Simulation summary

| Formula | Space group | Theory | Shear modulus [GPa] | Young's modulus (Y) [GPa] | experiment |
|---|---|---|---|---|---|
| rhombohedral CuSnPTe | R3m | r2SCAN+rVV10 | 22 | 60 | - |
| albite (NaAlSi3O8) | - | r²SCAN | 37 | 92 | shear modulus = 36 GPa (Hill average of elastic constants from surface acoustic waves), Young's modulus = 75 GPa (albite) |
| niobium trisulfide-I | P-1 | r2SCAN+rVV10 | 28 | 70 | - |
| triclinic Li12Fe3Ge(HPO4)4(PO4)4 | P-1 | r2SCAN+U | 39 | 99 | - |